Calculated properties

orthorhombic As1 Ga1 Lu1 P1 [Pmm2, #25] (+0.8% equibiaxial strain in (010)) was studied in GGA-PBEsol, where its atomic volume equals 25.7 Å³/atom.
monoclinic Cd1 O3 S1 Zn3 [Pm, #6] was studied in PET-OMat-S (machine-learned potential), where its atomic volume equals 15.6 Å³/atom.
β-brass (CuZn) [Pm-3m] was studied in GGA-PBE, where its atomic volume equals 13.1 Å³/atom. In the lab, it shows a volume of 12.77 Å³/atom (diffraction).
Within GGA-PBE, rhombohedral Mg2 O5 Zn3 [R-3m, #166] (pressurized to 6 GPa) is found to have an atomic volume of 9.6 Å³/atom.
Mg2ZrTiO6 [Amm2] was studied in GGA-PBE, where its atomic volume equals 13.9 Å³/atom.
RuNiAl2 [P4mm] was studied in GGA-PBEsol, where its atomic volume equals 12.5 Å³/atom.
Within GGA-PBEsol, hexagonal Ge1 Ni1 Pd1 [P63/mmc, #194] is found to have an atomic volume of 13.3 Å³/atom.
Within GFN1-xTB (tight binding), zinc-blende SiSn is found to have an atomic volume of 27.5 Å³/atom.